Crystal, Space group, Case, Method, Remark, Result, measured
MgSO4, Pmn21, "neutral O vacancy (VO) (site 2 of 3), supercell of 24 atoms", HSE06, -, computed width of the largest electronic gap close to E_F 7.244 eV; computed energy separation between the highest filled and lowest empty states 7.244 eV, -
Al3GaInSb5, P1, "As on the Sb site (AsSb) (next to 2 Al and 2 In), substitution level 1/15", evGW@r2SCAN, -, computed width of the largest electronic gap close to E_F 1.480 eV; computed energy separation between the highest filled and lowest empty states 1.480 eV, -
MgCs2H4, I4/mmm, "neutral Cs vacancy (VCs), supercell of 63 atoms", vdW-DF2, -, computed width of the largest electronic gap close to E_F 3.314 eV; computed energy separation between the highest filled and lowest empty states 0.000 eV, -
MnCaF6, Fm-3m, "Na on the Ca site (NaCa), substitution level 1/4", r²SCAN, -, computed width of the largest electronic gap close to E_F 3.087 eV; computed energy separation between the highest filled and lowest empty states 0.000 eV, -
LiRuBi2O6, P21/c, "neutral Li vacancy, 40-atom cell", HISS, not the ground state, computed width of the largest electronic gap close to E_F 1.246 eV; computed energy separation between the highest filled and lowest empty states 0.000 eV; net spin magnetisation per cell 11 μ_B; highest spin moment of any atom 1.860 μ_B, -
ZnCd3Mg2Se6, Cm, "neutral Mg vacancy (VMg) (site 2 of 2), supercell of 36 atoms", HSE06, -, computed width of the largest electronic gap close to E_F 1.827 eV; computed energy separation between the highest filled and lowest empty states 0.000 eV; highest spin moment of any atom 0.277 μ_B, -
In8Te3Se3S2, Pm, -, DD-r2SCANH, -, computed width of the largest electronic gap close to E_F 1.431 eV; computed energy separation between the highest filled and lowest empty states 1.431 eV, -
Sb2Se2Te, R3m, "Ni substituting for Sb (next to 3 Se and 3 Te), 1 in 14", DD-PBE0, -, computed width of the largest electronic gap close to E_F 0.332 eV; highest spin moment of any atom 1.120 μ_B, -
CuSiO3, Pmma, -, HSE06+D3(BJ), not the ground state; doubtful, computed width of the largest electronic gap close to E_F 3.823 eV, "CuSiO3 (dehydrated dioptase, R-3): band gap = 3.52 eV (powder, 300 K, UV-VIS reflectance)"
Al2SnO4, Ama2, "neutral Cu in an interstitial position (Cu_i), supercell of 42 atoms", GAM, -, computed width of the largest electronic gap close to E_F 2.180 eV; computed energy separation between the highest filled and lowest empty states 0.197 eV, -
2H-AlCuO2, -, -, HSE06, -, computed width of the largest electronic gap close to E_F 3.522 eV; computed energy separation between the highest filled and lowest empty states 3.522 eV, -
VSe, Cmcm, "Nb on the vanadium site (Nb_V), substitution level 1/16", HSE12, "doubtful: a hybrid seldom loses a moment, so this one has probably kept a false state from its start", computed width of the largest electronic gap close to E_F 2.306 eV; computed energy separation between the highest filled and lowest empty states 2.306 eV; net spin magnetisation per cell 0.000 μ_B; highest spin moment of any atom 2.605 μ_B, -
Na2ThF6, P-31m, -, r²SCAN, -, computed width of the largest electronic gap close to E_F 7.644 eV; computed energy separation between the highest filled and lowest empty states 7.644 eV, -
Sr2OI2, Ibam, "Te on the I site (TeI), substitution level 1/12", CAM-B3LYP, doubtful, computed width of the largest electronic gap close to E_F 4.234 eV, -
Al2CaO4, P21/m, "Re on the Al site (ReAl) (site 1 of 2), substitution level 1/8", DSH, doubtful, computed width of the largest electronic gap close to E_F 4.286 eV, -
LiNbO3-type SnZnO3, R3c, -, HSE06, -, computed width of the largest electronic gap close to E_F 3.146 eV; computed energy separation between the highest filled and lowest empty states 3.146 eV, band gap = 3.4 eV